Cd2O4Si in Fddd / r2SCAN / V/N: 13 Å³ per atom
Er4GeSe3 in I4/mmm / r²SCAN+rVV10 / V/N: 23 Å³ per atom
frankdicksonite (BaF2), NM calculation / r2SCAN / V/N: 20 Å³ per atom [experimental value: BaF2 (Fm-3m): volume 19.86 Å³/atom (diffraction)]
CdN2Si in Pna2_1 / r2SCAN / V/N: 12 Å³ per atom
Cu4KO12P3 in P-1 / r2SCAN / V/N: 12 Å³ per atom [experimental value: volume 11.85 Å³/atom (diffraction)]
CdGe2Sc2 in P4/mbm / r2SCAN / V/N: 19 Å³ per atom
Ca2F6Mn in I4/mmm / r²SCAN+U+rVV10 / V/N: 13 Å³ per atom
Al2AsCuSe2 in I-4m2 / r2SCAN / V/N: 22 Å³ per atom
h-Fe3O4 in Cmcm / r²SCAN+U / V/N: 10 Å³ per atom [experimental value: Fe3O4 (Fd-3m): volume 10.56 Å³/atom (diffraction)]
Mo4Ta in I4/mmm / r2SCAN / V/N: 16 Å³ per atom
AuRbSe3Sn in P4cc / r²SCAN+rVV10 / V/N: 30 Å³ per atom
Cu2CdO4 in I41/a / r2SCAN / V/N: 11 Å³ per atom
ScAlGe in Cmcm / r2SCAN / V/N: 18 Å³ per atom
CeO12Rb2Te3 in R-3m / r2SCAN / V/N: 16 Å³ per atom
AsSbSe3 in P2_1/c / HSE06+D3 / V/N: 25 Å³ per atom
C3Sb2Zr5 in R-3m / r2SCAN / V/N: 17 Å³ per atom
Ca6Hg5Tl in Immm / r²SCAN+rVV10 / V/N: 26 Å³ per atom
L12 GaPt3 / r2SCAN / V/N: 15 Å³ per atom [experimental value: GaPt3 (P4/mbm): volume 14.76 Å³/atom (diffraction)]
NiSi3Sr in I4mm / r2SCAN / V/N: 17 Å³ per atom
Cd3GeK2P4 in Cm / r2SCAN / V/N: 25 Å³ per atom
CaNi31 in I4/mmm / r2SCAN / V/N: 11 Å³ per atom
CuGaPPd4 in P4/mmm / r2SCAN / V/N: 14 Å³ per atom
BiScSe3 in Pnma / HSE06 / V/N: 27 Å³ per atom
Ag3Se8Sn3 in R-3m / r²SCAN+rVV10 / V/N: 25 Å³ per atom